First-principles data

formula, symmetry, system, experiment, theory, remark, result
NbWMoSi6, Fmm2, +2.4% biaxial strain in the (001) plane, -, DFT-PBE, -, D(E) averaged from about 0.2 eV below to about 0.2 eV above EF 0.307 states/eV per atom; strain-induced change in total energy 23.26 meV atom⁻¹; direction-averaged in-plane stress σip (positive for tension) 10.66 GPa
V2N, P-3m1, -, -, DFT (LDA), -, D(E) averaged from about 0.2 eV below to about 0.2 eV above EF 0.529 states/eV per atom; ⟨vF⟩ 4.197 10⁵ m/s
ordered Mg0.5Zn0.5O, P4/mmm, ε_biax = -1.5% in the (100) plane, -, DFT-PBE, -, static dielectric constant ε0 16.4
rock-salt BN, -, -, "BN (cubic, F-43m): shear modulus 409 GPa; BN (α, P63/mmc): Young's modulus 84.83 GPa (ceramic, 298 K, hot-pressed, parallel to pressing direction)", DFT (LDA), -, polycrystalline shear modulus in the Voigt-Reuss-Hill approximation 364.6 GPa; aggregate Young's modulus Y (VRH) 844.9 GPa; elastic constant C11 606.1 GPa; elastic constant C12 315.9 GPa; elastic constant C44 663.3 GPa
NaAsNBr, R3m, constrained to the NaAsNCl lattice, -, DFT-PBEsol, -, orientationally averaged effective hole mass (harmonic average) 0.598 m_0
Li2TaNbO6, P4/m, -, -, DFT-PBE, -, ΔHf -2.55 eV atom⁻¹
PdNiSi, P3m1, +1.5% [1-100] uniaxial strain, -, SevenNet-l3i5 (machine-learned potential), -, strain-induced change in total energy 0.462 meV atom⁻¹; uniaxial stress (tension positive) 0.661 GPa
Ga2Ta3, P4/mbm, on the lattice of Be2Ta3, -, DFT-PBEsol, -, mean nearest-neighbour distance 2.409 Å; mean distance between the Ga site and its first-shell neighbors 2.287 Å
Sc3AlO6, R-3, -, -, DFT (LDA), -, conduction-band effective mass 2.28 m_0
ZnNiC2O6, R-3, -, -, PET-OMat-S (machine-learned potential), -, polycrystalline shear modulus in the Voigt-Reuss-Hill approximation 60.40 GPa; aggregate Young's modulus Y (VRH) 155.4 GPa; elastic constant C11 259.0 GPa; elastic constant C12 91.95 GPa; elastic constant C13 68.74 GPa; elastic constant C33 155.1 GPa
WTi2VO8, C222, "+3.6% strain along the [010] axis, no transverse cell relaxation", -, SCAN, -, D(E) averaged from about 0.4 eV below to about 0.4 eV above EF 0.382 states/eV per atom; spin polarisation of the electronic states near the Fermi level 70.30 %; largest local magnetic moment (spin contribution) 2.020 μ_B
chalcopyrite-type ZnGeP2, -, +0.5% [001] uniaxial strain, unstrained ZnGeP2 (I-42d): volume 20.05 Å³/atom (diffraction), WC, -, volume 19.8 Å3/atom
TlTaS3, Pnma, +2.25% [100] uniaxial strain, unstrained TlTaS3 (Pnma): optical gap 0.78 eV (at an unstated temperature), DFT-PBEsol, -, calculated minimum vertical band gap 0.312 eV
anatase HfO2, -, -, -, DFT-r2SCAN, doubtful: it includes the strain energy of another functional's geometry, relative energy vs. the P21/c polymorph 37.87 meV atom⁻¹
InGaPAs, Cm, -, -, DFT-PBEsol, -, d_min(P–first shell) 2.357 Å; maximum first-shell bond length around phosphorus 2.555 Å
LiBSe2, P3m1, -, -, SevenNet-l3i5 (machine-learned potential), -, bulk modulus B0 48 GPa
HfTi2NiSi4, Pm, "-3% biaxial strain parallel to (010), zero out-of-plane strain", -, DFT-PBE, -, D(E) averaged from about 0.2 eV below to about 0.2 eV above EF 0.481 states/eV per atom
CdGa2Sb2, Cmmm, -, -, PBE+D3(BJ), -, calculated band gap 0.00 eV
AgCu2Sn, Pm, -0.8% [010] uniaxial strain, -, PET-MAD-S 1.6 (machine-learned potential), -, volume 15.7 Å3/atom
ordered MgS0.5Se0.5, P3m1, -, -, DFT-PBEsol, -, conduction-band effective mass 0.22 m_0
marcasite-type FeSe2, Pnnm, -1.5% [001] uniaxial strain, unstrained FeSe2 (Pnnm): band gap 0.9 eV, mBJ, doubtful, calculated band gap 1.06 eV
CaMg2PBi, P3m1, -, -, DFT-PBE, -, orientationally averaged effective hole mass (harmonic average) 0.203 m_0
Ir3Al, P-3m1, -, -, DFT-PBE, -, D(E) averaged from about 0.4 eV below to about 0.4 eV above EF 0.737 states/eV per atom
LiSrLaSn3O9, P3m1, -, -, DFT-PBE, -, ΔHf -2.07 eV atom⁻¹